Computed values

BP (P63/mmc, No. 194); HSE03 (remark: doubtful: it includes the strain energy of another functional's geometry); energy difference ΔE with respect to the zincblende phase: 1340 meV atom⁻¹
InGa5P3Sb3 (P3m1, No. 156), at 1 gigapascals; PET-MAD-S 1.6+D3(BJ) (machine-learned potential) (remark: without LO-TO splitting); highest phonon wavenumber at q = 0 (without LO–TO splitting): 374 cm⁻¹
Mg3Ta2NbPt6 (Cmmm, No. 65); PBEsol; density of states N(E) averaged over approximately EF ± 0.4 eV: 0.408 states/eV per atom; G_Hill: 101.8 GPa; Young's modulus (Voigt–Reuss–Hill average): 256.8 GPa; largest normal-mode wavenumber at the simulation cell's Brillouin-zone center: 320.9 cm⁻¹; MgTaPt2–MgNbPt2 mixing energy (P4/mmm endmembers as reference): -1.834 meV atom⁻¹; isotropic Poisson ratio (VRH): 0.261
ScGa3 (Fm-3m, No. 225); HISS; calculated E_gap: 0.00 eV; vs lab value: ScGa3 (Pm-3m): band gap 0 eV (a metal, no gap)
bcc K, (001)-plane biaxial strain: +2%, cell clamped out of plane; r2SCAN; ρλ perpendicular to the c-axis: 23.51 10⁻¹⁶ Ω m²; c-axis resistivity–mean free path product: 23.62 10⁻¹⁶ Ω m²; E_strained − E_unstrained: 1.432 meV atom⁻¹; mean in-plane stress σ∥ (positive = tensile): 0.137 GPa
LiSrP (P-6m2, No. 187), (11-20) in-plane biaxial strain of +2.4%; sX-LDA; calculated minimum direct band gap: 1.313 eV; E_strained − E_unstrained: 8.547 meV atom⁻¹; mean in-plane stress σ∥ (positive = tensile): 2.574 GPa
Lu2WMo (P4mm, No. 99); r2SCAN; bulk resistivity at room temperature: 23.3 uOhm cm
AuCdI3 (C2/m, No. 12); r2SCAN+D3(BJ); bulk modulus B: 21 GPa